Calculated properties

Experimentally, CrPt3 (Pm-3m) has a volume of 14.52 Å³/atom (diffraction). According to PBEsol, Cu3Au-type CrPt3 has a cell volume per atom of 14.4 Å3/atom.
According to r²SCAN, the V-Pb compound V2Pb in No. 139 has an average DOS within approximately ±0.2 eV of the Fermi level of 0.648 states/eV per atom and an average Fermi velocity of 2.978 10⁵ m/s.
According to r²SCAN, magnesium hafnium nitride (MgHfN2) in No. 156 (under biaxial strain of -1.5% in the (11-20) plane) has a cell volume per atom of 12.2 Å3/atom.
Measurements on EuGaGe (P63/mmc) find a volume of 23.68 Å³/atom (292 K, diffraction). At the SevenNet-0 (machine-learned potential) level, europium gallium germanide (EuGaGe) in No. 194 shows a cell volume per atom of 23.8 Å3/atom.